DFT results

| crystal | symmetry | system | theory | remark | result | lab value |
|---|---|---|---|---|---|---|
| rock-salt boron arsenide | - | - | GFN1-xTB (tight binding) | - | DOS within ~0.2 eV of E_F 0.361 states/eV per atom; Fermi-surface average of v_F 11.33 10⁵ m/s; ΔE relative to the ZB phase 902.1 meV/atom | - |
| orthorhombic CrCu5 | Cmmm | - | r²SCAN | not the ground state | DOS within ~0.2 eV of E_F 0.401 states/eV per atom; spin polarization near the Fermi level -6.34 %; Hill shear modulus 53.27 GPa; E_Hill 142.1 GPa; highest spin moment of any atom 3.549 Bohr magnetons; Poisson's ratio from the Hill-averaged bulk and shear moduli 0.334 | - |
| PtPdAgGa | P4mm | on the lattice of PtPdAgAl | r²SCAN | - | DOS within ~0.2 eV of E_F 0.253 states/eV per atom; Fermi-surface average of v_F 9.644 10⁵ m/s; direction-averaged ω_p 6.837 eV; ab-plane unscreened plasma frequency 6.392 eV; c-axis Drude plasma frequency 7.650 eV; ρ × λ (directional average) 11.58 10⁻¹⁶ Ω m² | - |
| α-tantalum metal | - | [111] axis strained uniaxially by -1.2% | PBEsol | - | DOS within ~0.2 eV of E_F 1.328 states/eV per atom; Fermi-surface average of v_F 6.074 10⁵ m/s; direction-averaged ω_p 9.107 eV; ab-plane unscreened plasma frequency 9.106 eV; c-axis Drude plasma frequency 9.111 eV; ρ × λ (directional average) 4.121 10⁻¹⁶ Ω m² | unstrained Ta (Im-3m): plasma energy = 7.2 eV (295 K, Drude fit) |
| NbMo2 | Cmcm | - | r²SCAN | - | DOS within ~0.2 eV of E_F 0.481 states/eV per atom | - |
| BaLaPd2Sb2 | P-3m1 | - | vdW-DF3-opt2 | - | DOS within ~0.2 eV of E_F 0.362 states/eV per atom | - |
| tetragonal Nb3Mo2Pd | P4/mmm | - | sX-LDA | - | DOS within ~0.2 eV of E_F 0.750 states/eV per atom | - |
| BaCaCu2Zn2 | P-3m1 | on the lattice of BaCaAg2Zn2 | PBEsol | - | DOS within ~0.2 eV of E_F 0.656 states/eV per atom | - |
| orthorhombic TiNi5 | Cmmm | [001] axis strained uniaxially by -3% | r²SCAN+rVV10 | - | DOS within ~0.2 eV of E_F 1.010 states/eV per atom; energy relative to the unstrained structure 4.841 meV/atom; longitudinal stress in uniaxial tension (+) or compression (−) -4.629 GPa | - |
| VP | P-6m2 | - | r²SCAN | - | DOS within ~0.2 eV of E_F 0.303 states/eV per atom; Fermi-surface average of v_F 2.833 10⁵ m/s; direction-averaged ω_p 2.296 eV; ab-plane unscreened plasma frequency 2.023 eV; c-axis Drude plasma frequency 2.763 eV; ρ × λ (directional average) 31.36 10⁻¹⁶ Ω m² | - |
| monoclinic ZrTiTe6 | Pm | - | rev-vdW-DF2 | - | DOS within ~0.2 eV of E_F 0.351 states/eV per atom | - |
| tetragonal Zr5TaAu2 | P-4m2 | - | r²SCAN | - | DOS within ~0.2 eV of E_F 0.771 states/eV per atom | - |
| fluorite-type lutetium dihydride | Fm-3m | [001], [110] shear strain component = +3% | HSE06 | - | DOS within ~0.2 eV of E_F 0.160 states/eV per atom; Fermi-surface average of v_F 8.744 10⁵ m/s; energy relative to the unstrained structure 2.443 meV/atom; shearing stress (τ) 2.479 GPa | - |
| orthorhombic Nb5Pb | Cmmm | - | PBEsol | - | DOS within ~0.2 eV of E_F 0.841 states/eV per atom; Hill shear modulus 54.99 GPa; E_Hill 148.9 GPa; Poisson's ratio from the Hill-averaged bulk and shear moduli 0.354; polycrystalline P-wave velocity 4.900 km/s; v_t (polycrystal) 2.331 km/s | - |
| cubic Ga4Sb3P | P-43m | [111] axis strained uniaxially by -3% | AM05+SOC | - | DOS within ~0.2 eV of E_F 0.036 states/eV per atom | - |
| tetragonal Ti2TaMo3 | P4mm | - | TM | - | DOS within ~0.2 eV of E_F 1.157 states/eV per atom | - |